CsZnP (P-6m2)
functional: MS1
V/N: 28.6 Å³ per atom

monoclinic SnIrTe (P21/c), -4.5% biaxial strain in the (001) plane
functional: r2SCAN
V/N: 21.3 Å³ per atom

AlB2-type yttrium disilicide
functional: PBEsol+U
V/N: 18.6 Å³ per atom
measured: volume 17.53 Å³/atom (diffraction)

rhombohedral CuIr2Ba (R3m)
functional: HSE12s+SOC
V/N: 22.6 Å³ per atom

NaLiMgCl4 (P2/m)
functional: PBEsol
V/N: 21.4 Å³ per atom

cubic SnZn2In (Fm-3m)
functional: PET-OMAD-S (machine-learned potential)
V/N: 20.6 Å³ per atom

Ga3AlBi3As (Pm)
functional: HISS
V/N: 29.0 Å³ per atom

tetragonal SnRh2Y (I4/mmm)
functional: r2SCAN
V/N: 18.0 Å³ per atom

tetragonal Ga4AsSb3 (I-42m)
functional: PBEsol+D3
V/N: 27.1 Å³ per atom

orthorhombic AlCuZr (Imma)
functional: r2SCAN
V/N: 16.2 Å³ per atom

tetragonal BiTi2 (I4/mmm), +2% biaxial strain in the (100) plane
functional: PBEsol
V/N: 19.8 Å³ per atom

rhombohedral SnP (tin monophosphide) (R3m)
functional: r2SCAN+rVV10
V/N: 26.6 Å³ per atom

tetragonal B4NAs2Bi (I-4)
functional: HSE06
V/N: 12.6 Å³ per atom

trigonal Ca2SrO3 (P-3m1), at 6 GPa
functional: r2SCAN
V/N: 14.3 Å³ per atom

trigonal HgCdS2 (P3m1), +1.2% biaxial strain in the (0001) plane
functional: LDA
V/N: 24.5 Å³ per atom

tetragonal PtSnO4 (I41md)
functional: HSE06
V/N: 11.4 Å³ per atom